DFT results

When orthorhombic CoCu2Se4Sn (space group #42) is calculated with DFT (LDA), the maximum distance from Cu to its first-shell neighbors is 2.353 angstrom.

When zinc-blende NW is calculated with r²SCAN+SOC, the enthalpy of formation is 0.19 eV/atom. When NW (phase not stated) is measured, the formation enthalpy is -0.124 eV/atom.

When rock-salt BaO (space group #225) (at 2 GPa) is calculated with DFT (LDA) (remark: without LO-TO splitting), the highest phonon wavenumber at q = 0 (without LO–TO splitting) is 137 cm-1. When BaO (Fm-3m) at ambient pressure is measured, the highest zone-centre phonon is 146 cm⁻¹ (infrared TO mode).

When a free-standing 2D crystal of BiS3Sb is calculated with HSE06@PBE, the electron affinity (EA) is 5.10 eV.

When zinc-blende CTi is calculated with DFT (LDA), the volume is 12.6 Å^3/atom. In experiments on CTi (Fm-3m), the volume is 10.13 Å³/atom (diffraction).

We ran PET-OMat-S (machine-learned potential) on tetragonal FeNi2 (space group #139) and found that its Voigt–Reuss–Hill shear modulus is 83.45 GPa, its VRH-averaged elastic modulus E is 214.1 GPa, its C11 is 315.9 GPa, its C12 is 39.75 GPa, its C13 is 130.2 GPa and its C33 is 245.2 GPa.

We ran DFT (PBEsol) on HfTiSi2 (space group P21/m) (+1.6% biaxial strain in the (001) plane) and found that its a-axis length is 5.180 angstrom, its cell parameter along the b axis is 3.744 angstrom, its cell parameter along the c axis is 6.586 angstrom, its mass density is 7.349 g/cm^3, its mean nearest-neighbor separation is 2.543 angstrom and its shortest Ti–X distance (X in the first shell) is 2.594 angstrom.

When L10 FePt (space group P4/mmm) is calculated with LDA (VWN), the DOS near EF (about ±0.2 eV) is 0.679 states/eV per atom, the Fermi velocity averaged over the Fermi surface is 4.800 10⁵ m/s, the spin polarisation in the vicinity of the Fermi level is -32.03 % and the maximum atom-resolved spin moment is 2.815 μB. Experimentally, it has an ordered moment of 2.8 μB (for Fe, by neutron diffraction, on a bulk sample).